Calculated properties

PBEsol run on orthorhombic ordered Ta₀.₅Nb₀.₅B (No. 38) finished: bulk modulus = 291 GPa
r2SCAN run on monoclinic Rb₂CuZn₂Ga₂AlS₈ (No. 9) finished: density = 3.60 g/cm³, energy above competing phases = 1 meV/atom, cohesive energy = 3.69 eV/atom
r2SCAN run on YMgO (Cmce), (311) surface finished: work function = 3.26 eV
HSE06 run on Zn2Mo3O8 (P63mc) finished: magnetic moment = 0.00 μB per atom
r2SCAN run on B2 MnNi finished: elongation of the equilibrium shape = 1, flatness of the equilibrium shape = 1, mean surface energy of the equilibrium shape = 2.11 J/m², formation energy of a 5 nm particle = -0.087 eV per atom, sphericity of the equilibrium shape = 0.96
DD-r2SCANH with spin-orbit coupling run on Li4Ag5CuCd4In10S24 (P1) finished: excess of the least direct gap over the band gap by DD-r2SCANH = 0.00 eV
HSE06 run on hexagonal Ba₃Bi₂MgO₉ (No. 194) finished: computed least direct gap = 2.90 eV
HSE06 run on InGaN2 (C2) finished: computed band gap = 1.16 eV; vs experiment: In0.5Ga0.5N (alloy, wurtzite, P63mc): band gap = 1.75 eV (film, 295 K, optical absorption)
r2SCAN run on cubic TiVMnFe (No. 216), no spin finished: formation energy = -0.14 eV per atom
r2SCAN+rVV10 run on Bi2Mn(TeO6)(SeO4)2 (P-31c) finished: volume = 14.3 Å³ per atom
r2SCAN run on orthorhombic Pb₁₂Ti₁₀NbTcO₃₆ (No. 42) finished: shear modulus = 44 GPa, Young's modulus = 110 GPa
r2SCAN run on cubic Co₄Al₃Ge (No. 229) finished: volume = 11.4 Å³ per atom
LDA run on orthorhombic Ni₃Ru₂Al₆ (No. 71), (001) slab, no spin finished: work function = 4.93 eV
r2SCAN run on monoclinic ordered Zn₂Ge₀.₇₅Si₀.₂₅O₄ (No. 3) finished: density = 5.96 g/cm³, energy above competing phases = 24 meV/atom, cohesive energy = 4.48 eV/atom
r2SCAN run on CdGa₂O₄ spinel finished: hole self-trapping energy = 0.31 eV, depth of the self-trapped hole's level = 0.92 eV
r2SCAN+rVV10 run on orthorhombic CsAsSeS₅ (No. 31) finished: density = 3.16 g/cm³, energy above competing phases = 41 meV/atom, cohesive energy = 3.12 eV/atom
r2SCAN+rVV10 run on cubic ordered Mg₀.₇₅Cd₀.₂₅Te (No. 215), (210) slab finished: surface energy = 0.53 J/m²
r2SCAN run on tetragonal CaEu₂Zn (No. 123), (001) slab finished: surface energy = 0.49 J/m²
r2SCAN run on Co3RhSn4 (P-62m), neutral Sn vacancy, Sn-rich finished: formation energy = 1.75 eV
r2SCAN run on YCo2B4 (Immm) finished: volume = 9.8 Å³ per atom
r2SCAN+rVV10 run on rhombohedral Cu₃ZnRuIr₃Te₁₆ (No. 148), (2-1-16) slab finished: surface energy = 0.63 J/m²
r2SCAN run on tetragonal Mg₂AlGe₂P₅ (No. 82) finished: shear modulus = 38 GPa, Young's modulus = 98 GPa
r2SCAN run on rhombohedral CaHfN₂ (No. 166) finished: density = 7.89 g/cm³, energy above competing phases = -187 meV/atom, cohesive energy = 6.35 eV/atom
r2SCAN run on rhombohedral V₉Mn₈Fe₂ (No. 146) finished: formation energy = -0.19 eV per atom